Calculated properties

[SevenNet-l3i5 (machine-learned potential)] KRbI2O6 (Pm): formation energy = -0.99 eV per atom
[r²SCAN] Al₃P₂Sb (P3m1, trigonal): volume = 23.2 Å³ per atom
[WC] monoclinic zirconium oxide (P2₁/c, monoclinic), pressurized to 5 GPa: volume = 11.3 Å³ per atom; vs experiment: ZrO2 (P21/c) at ambient pressure: volume = 11.73 Å³/atom (298 K, diffraction)
[GGA-PBEsol] Rb₃LuCl₆ (R3̄, rhombohedral): volume = 33.8 Å³ per atom
[LDA] CdAl₄As₄S (R3m, rhombohedral): hole mass (harmonic mean over directions) = 0.270 m_e
[PET-OMat-S (machine-learned potential)] Bi₂AsN (P4/mmm, tetragonal): bulk modulus = 88 GPa
[LAK] Mg₂AuN (R3m, rhombohedral) (remark: doubtful: it includes the strain energy of another functional's geometry): formation energy = -0.65 eV per atom
[GW (G₀W₀@HSE06)] In3AlP4 (Pmm2), on the lattice of In3AlAs4: theoretical smallest direct gap = 1.303 eV; vs experiment: In3AlP4 (alloy, P63mc): band gap = 2.05 eV (nanostructure, 300 K, cathodoluminescence)
[MACE-MPA-0 (machine-learned potential)] LuSbO₄ (I4₁/a, tetragonal), in the unit cell of LaSbO₄ (remark: without LO-TO splitting): highest zone-center phonon = 608 cm⁻¹
[GGA-PBEsol] LaPt₂Al₂ (I4/mmm, tetragonal) (remark: without LO-TO splitting): highest zone-center phonon = 317 cm⁻¹
[BEEF-vdW] LaNi₂P₂ (I4/mmm, tetragonal), in the unit cell of ZrNi₂P₂ (remark: without LO-TO splitting): highest zone-center phonon = 413 cm⁻¹
[LDA] dititanium nitride (Ti₂N) (R3̄m, rhombohedral): density of states within about 0.2 eV of the Fermi level = 0.780 states/eV per atom, mean Fermi velocity = 3.104 10⁵ m/s
[HSE12] CaIrPtSi₂ (I4̄m2, tetragonal): density of states within about 0.2 eV of the Fermi level = 0.196 states/eV per atom
[LDA] CoCrN₂ (P6₃mc, hexagonal), in the unit cell of CoMoN₂: density of states within about 0.2 eV of the Fermi level = 1.299 states/eV per atom, spin polarisation near the Fermi level = -52.72 %, largest spin moment on one atom = 1.759 μB
[r2SCAN+D3(BJ)-ATM] Ba₈P₄SO (C2/m, monoclinic) (remark: doubtful): electron effective mass = 0.55 electron masses
[HSE06] MgLaGa₂ (P4/mmm, tetragonal): lowest optical phonon at the zone centre (negative if imaginary) = 46.94 cm⁻¹